First-principles data

compound, symmetry, case, functional, remark, result, observed
Ti₂CO, #141, -, DFT (r2SCAN), -, a 4.274 Å; c-axis length 8.726 Å; D_calc 5.156 g/cm³; nearest-neighbor distance averaged over all atoms 2.078 Å; shortest interatomic distance d_min 2.056 Å, -
MoFe₄Pt, #216, "Pb substitutional on Mo (PbMo), 1/4 substitution", DFT (r2SCAN), doubtful, a 6.822 Å; average nearest-neighbor distance at the 16-coordinate dopant site 2.907 Å; relative change in volume per atom 3.487 %, -
LiAuP₂, #12, "Cd substitutional on Au (CdAu), 1/12 substitution", DFT (r2SCAN), -, a 9.171 Å; b-axis lattice constant 3.253 Å; c-axis length 5.676 Å; average nearest-neighbor distance at the 2-coordinate dopant site 2.472 Å; relative change in volume per atom -0.387 %, -
ordered Hf₀.₅Zr₀.₅NiGe₂, #99, "W substitutional on Zr (WZr), 1/4 substitution", DFT (r2SCAN), -, a 3.761 Å; c-axis length 8.859 Å; average nearest-neighbor distance at the 12-coordinate dopant site 2.846 Å; relative change in volume per atom -1.974 %, -
Cr₅Te₆Se₂, #12, "Co substitutional on Cr (CoCr) (next to 1 Cr, 1 Se and 5 Te), 1/10 substitution", DFT (r2SCAN), -, a 12.27 Å; b-axis lattice constant 7.768 Å; c-axis length 8.955 Å; average nearest-neighbor distance at the 7-coordinate dopant site 2.669 Å; relative change in volume per atom -1.359 %, -
CsAuH3, I4/mmm, -, hybrid DFT (HSE06), -, a 6.507 Å; c-axis length 9.214 Å; D_calc 5.668 g/cm³; nearest-neighbor distance averaged over all atoms 1.977 Å; shortest interatomic distance d_min 1.636 Å, -
Au₃Cu₈, #12, -, DFT (r2SCAN), -, a 8.376 Å; b-axis lattice constant 3.719 Å; c-axis length 9.669 Å, -
NaYP2O7, P21, "Si substituting for P (site 1 of 2), 1 in 8", hybrid DFT (HSE06), -, a 7.165 Å; b-axis lattice constant 5.316 Å; c-axis length 8.784 Å; average nearest-neighbor distance at the 4-coordinate dopant site 1.617 Å; relative change in volume per atom 0.227 %, -
IrIn₂O₆, #58, -, DFT (r2SCAN), -, a 4.976 Å; b-axis lattice constant 5.472 Å; c-axis length 8.704 Å; D_calc 7.257 g/cm³; nearest-neighbor distance averaged over all atoms 1.964 Å; shortest interatomic distance d_min 1.909 Å, -
IrN₂, #14, "Hf substitutional on Ir (HfIr), 1/16 substitution", DFT (r2SCAN), -, a 4.862 Å; b-axis lattice constant 4.920 Å; c-axis length 4.896 Å; average nearest-neighbor distance at the 6-coordinate dopant site 2.162 Å; relative change in volume per atom 1.383 %, -
MgSiO₃ post-perovskite, -, "Cr substitutional on Si (CrSi), with 25% chromium", hybrid DFT (HSE06), -, a 2.720 Å; b-axis lattice constant 9.121 Å; c-axis length 6.718 Å; average nearest-neighbor distance at the 6-coordinate dopant site 1.891 Å; relative change in volume per atom 3.020 %, -
ordered Sc₀.₂In₀.₆Ga₀.₂N, #44, -, DFT (r2SCAN), -, a 3.447 Å; b-axis lattice constant 3.450 Å; c-axis length 24.32 Å; D_calc 6.077 g/cm³; nearest-neighbor distance averaged over all atoms 2.095 Å; shortest interatomic distance d_min 2.001 Å, -
BaZn2Bi2, P-3m1, -, DFT (r2SCAN), -, a 4.709 Å; c-axis length 8.115 Å; D_calc 7.311 g/cm³; nearest-neighbor distance averaged over all atoms 2.956 Å; shortest interatomic distance d_min 2.809 Å, -
HfMo₂Ga₂, -, "(100) film, film thickness ~10 Å, plane indexed on the ordered lattice", DFT (PBEsol), -, a 3.385 Å; b-axis lattice constant 6.850 Å; nearest-neighbor distance averaged over all atoms 2.565 Å; geometric thickness (center to center of the outermost atoms) 8.912 Å, -
orthorhombic TiNiSi, -, -, DFT (r2SCAN), -, a 6.127 Å; b-axis lattice constant 3.641 Å; c-axis length 6.967 Å, "a = 6.148, b = 3.67, c = 7.017 Å (diffraction, on the paper's own axes)"
Y5InGa2, Fmmm, "Tl substituting for In, 1 in 4", DFT (r2SCAN), -, a 10.97 Å; b-axis lattice constant 10.98 Å; c-axis length 14.33 Å; average nearest-neighbor distance at the 10-coordinate dopant site 3.333 Å; relative change in volume per atom -0.136 %, -